DFT results

1. antifluorite lithium telluride, -4.5% uniaxial strain along [001]: PBEsol average volume per atom 22 Å³/atom [lab value: unstrained Li2Te (Fm-3m): volume 22.93 Å³/atom (diffraction)]